DFT results

DD-r²SCANH gives Li2SO4·H2O (P21) (on the r2SCAN structure) a computed band gap of 10.74 eV.
r²SCANh predicts that MnGeP2 (I-42d) has a computed band gap of 1.88 eV.
In the lab, Cs2NaFeCl6 (Fm-3m) shows a band gap of 2.07 eV. B3LYP predicts that double perovskite cesium sodium iron chloride (Fm-3m, cubic) has a computed band gap of 3.15 eV.
HSE gives BeI2 (beryllium diiodide) (I41/acd, tetragonal) (remark: it relaxed far from the starting structure) a computed band gap of 5.22 eV.
Experimentally, Cu3N (Pm-3m) has a band gap of 1.75 eV. r²SCANh predicts that anti-ReO3 cuprous nitride (using the r²SCAN-relaxed structure) has a computed band gap of 0.75 eV.
r²SCAN0 predicts that Rb3Nb2AsSe11 (Cc) has a computed band gap of 2.88 eV.
HSE gives ilmenite ferrous titanate (R-3, rhombohedral) (using the r2SCAN+U-optimized structure) a computed band gap of 2.50 eV.
In the lab, ZrSiO4 (I41/amd) shows a band gap of 6.5 eV (body-centred tetragonal, approximate experimental value). optB88-vdW predicts that ZrSiO4 (I41/amd) has a computed band gap of 4.66 eV.
As measured, LiI (Fm-3m) has a band gap of 6.1 eV (NaCl structure). HSE06, corrected for spin-orbit coupling gives cubic lithium iodide a computed band gap of 4.93 eV.
In experiments on Tl2Hg3Te4 (C2/c), the optical gap is 0.9 eV (at an unstated temperature). mTASK predicts that thallium mercury telluride (Tl2Hg3Te4) (C2/c, monoclinic) (based on the r²SCAN-rVV10 crystal structure) has a computed band gap of 1.37 eV.
HSE06, corrected for spin-orbit coupling predicts that TlAsSe2 (P21/c, monoclinic) (remark: it relaxed far from the starting structure) has a computed band gap of 1.71 eV.
In the lab, Ag2CrO4 (Pnma) shows a band gap of 1.76 eV (orthorhombic, powder, UV-vis diffuse reflectance). PBE+U gives orthorhombic silver(I) chromate a computed band gap of 1.33 eV.